crystal, symmetry, case, observed, functional, computed smallest direct gap [eV]
AlGa₃S₆(0 1 0) slab, "Cm, #8", film thickness 3.7 Å, -, DFT-PBE, 1.340
BNbO₄(1 1 0) slab, "I4₁/amd, #141", film thickness 4.4 Å, -, DFT (LDA), 2.574
Ga₄InAs₅(1 0 0) slab, "I4̄, #82", film thickness 18.2 Å, "Ga0.8In0.2As (alloy, F-43m): band gap 1.13 eV (film, 300 K, direct, epitaxial single crystal on (100) GaAs, n = 1e17 to 1e18 cm-3, electroreflectance)", DFT-HSE06, 1.508
MoWSe₄, "C2/m, #12", "2D form, 3 layers thick", "bulk MoWSe4 (alloy, P63/mmc): smallest direct gap 1.56 eV (optical absorption at room temperature)", GLLB-SC, 1.685
YKC₄, "C2/m, #12", -, -, HSEsol, 3.810
PbCaS₂(112̄0) slab, "R3̄m, #166", film thickness 6.1 Å, -, DFT (LDA), 0.248
SnGeSiN₄(0 1 0) slab, "P2₁/m, #11", film thickness 6.3 Å, -, DFT-r2SCAN, 1.014
SiO2, I-4, "(110) surface, 12.5 Å film", "bulk SiO2 (P42/mnm): optical gap 8.75 eV (single crystal, 290 K, optical absorption threshold)", PBE+D3, 3.872
Ti₃ZrO₈(1 0 0) slab, "Cmmm, #65", film thickness 9.7 Å, -, DFT-HSE06, 3.083
AuPS₄(1 0 0) slab, "I4̄, #82", film thickness 13.1 Å, -, DFT-r2SCAN, 0.672
Ga₂TeSe, "R3m, #160", "2D form, 2 layers thick", "GaTe0.5Se0.5 (alloy, monoclinic, C2/m): band gap 1.8 eV (nanostructure, photoluminescence)", HSE06@PBE, 1.586
PbMgO₂, "P4mm, #99", -, -, HSE06@PBE, 2.661
polar orthorhombic ZrO₂(1 0 0) slab, -, film thickness 5.3 Å, "bulk ZrO2 (monoclinic, P21/c): smallest direct gap 5.3 eV (electron energy loss spectroscopy)", HSE06@PBE, 5.663
SnGe(112̄0) slab, "P6₃mc, #186", H-terminated 4.3 Å slab, -, DFT-r2SCAN, 2.991
Ta₂O₅(0 1 0) slab, "Pmmn, #59", film thickness 19.5 Å, "bulk Ta2O5 (Amm2): band gap 4.0 eV (powder, diffuse reflectance)", HSE06@PBE, 3.931
chalcopyrite InCuSe₂, "I4̄2d, #122", -, "band gap 1.01 eV (chalcopyrite, 300 K)", HSEsol, 0.665